Simulation summary

Q: What does GFN1-xTB (tight binding) give for TiSi3C4 (P-4m2)?
A: The ΘD (elastic) is 754.2 K.

Task: estimate the DFT-PBEsol result for orthorhombic ordered Sn0.5Si0.5O2 (Cmmm, #65).
Answer: ΘD (elastic) 721.5 K

Task: estimate the PET-OMAD-S (machine-learned potential) result for cubic Cd3BaF8 (Pm-3m, #221).
Answer: ΘD (elastic) 251.8 K

Task: estimate the DFT-PBEsol result for cubic Ba4SO3 (Pm-3m, #221).
Answer: ΘD (elastic) 285.6 K

Task: estimate the DFT-PBEsol result for β-Li3N (P63/mmc, #194).
Answer: ΘD (elastic) 853.8 K
Measurements on Li3N (alpha, hexagonal, P6/mmm) find a Debye temperature of 670 K (single crystal, calorimetric, heat-pulse relaxation calorimetry).

Task: estimate the DFT-PBEsol result for hcp Tc.
Answer: ΘD (elastic) 502.0 K
As measured, it has a Debye temperature of 411 K (A3).

Q: What does DFT (r2SCAN) give for trigonal WTaN (P3m1, #156)?
A: The ΘD (elastic) is 310.2 K.

Task: estimate the DFT-PBEsol result for hexagonal WN (P-6m2, #187).
Answer: ΘD (elastic) 513.4 K

Q: What does DFT-PBEsol give for trigonal ordered Si0.5Ge0.5 (P-3m1, #164) (+2.4% strain applied along the [0001] axis)?
A: The ΘD (elastic) is 434.5 K.

Task: estimate the DFT-PBEsol result for FeB-type TiB.
Answer: ΘD (elastic) 978.4 K
Experiment gives TiB (Pnma) a Debye temperature of 662 K (calorimetric, traces of TiB2, low-temperature specific heat).

Task: estimate the DFT (r2SCAN) result for cubic Ag (Fm-3m, #225).
Answer: ΘD (elastic) 218.8 K
In experiments on it, the Debye temperature is 225 K (bulk).

Q: What does DFT-PBEsol give for defect chalcopyrite HgIn2Te4 (I-4)?
A: The ΘD (elastic) is 151.4 K.

Q: What does DFT-PBEsol give for cubic Ag4Mg4SbAs3 (P-43m, #215)?
A: The ΘD (elastic) is 201.3 K.

Task: estimate the DFT (LDA) result for hexagonal NbKO2 (P63/mmc, #194).
Answer: ΘD (elastic) 623.6 K

Task: estimate the DFT-PBEsol result for monoclinic ZnTeO4 (P2/c, #13).
Answer: ΘD (elastic) 463.5 K

Q: What does DFT-PBE give for tetragonal YGaN2 (P-4m2, #115)?
A: The ΘD (elastic) is 355.7 K.

Q: What does DFT-PBEsol give for tetragonal AlNiRuTi (P4mm, #99)?
A: The ΘD (elastic) is 509.8 K.

Q: What does DFT-PBEsol give for rhombohedral NbHfC (R3m, #160)?
A: The ΘD (elastic) is 299.6 K.

Q: What does DFT-PBEsol give for tetragonal SiS2 (P41212, #92)?
A: The ΘD (elastic) is 350.7 K.

Task: estimate the DFT-PBEsol result for tetragonal GaBAs2 (P-4m2, #115).
Answer: ΘD (elastic) 446.3 K

Task: estimate the PET-OMAD-S (machine-learned potential) result for wolframite-type TaScO4.
Answer: ΘD (elastic) 472.0 K

Q: What does DFT-PBE give for Na2HF (P4/mmm)?
A: The ΘD (elastic) is 471.8 K and the enthalpy of mixing ΔH_mix from the Fm-3m end members NaF and NaH is 6.655 meV atom⁻¹.

Q: What does DFT-PBE give for face-centered cubic Pt?
A: The ΘD (elastic) is 219.6 K.
Measurements on it find a Debye temperature of 240 K (compiled low-temperature limit).

Task: estimate the DFT-PBEsol result for rhombohedral TaAgO3 (R-3c, #167).
Answer: ΘD (elastic) 404.7 K

Task: estimate the DFT (r2SCAN) result for trigonal AgRhIr2 (P3m1, #156).
Answer: ΘD (elastic) 335.8 K

Task: estimate the DFT (r2SCAN) result for cubic LaZn (Pm-3m, #221).
Answer: ΘD (elastic) 229.2 K

Q: What does DFT-PBEsol give for rhombohedral NbSiC2 (R3m, #160)?
A: The ΘD (elastic) is 576.9 K.

Task: estimate the DFT-PBEsol result for trigonal InPd2Au (P-3m1, #164) (lattice parameters set to AuAg2In values).
Answer: ΘD (elastic) 178.2 K

Task: estimate the DFT-PBEsol result for trigonal Au3CsTe2 (P-3m1, #164).
Answer: ΘD (elastic) 84.00 K

Q: What does DFT-PBE give for trigonal ZnCdBeTe3 (P3m1, #156)?
A: The ΘD (elastic) is 212.8 K.

Task: estimate the DFT-PBEsol result for trigonal MoAgIrRu (P3m1, #156).
Answer: ΘD (elastic) 353.6 K

Q: What does DFT (r2SCAN) give for hexagonal ordered MoAs0.5P0.5 (P-6m2, #187)?
A: The ΘD (elastic) is 533.6 K.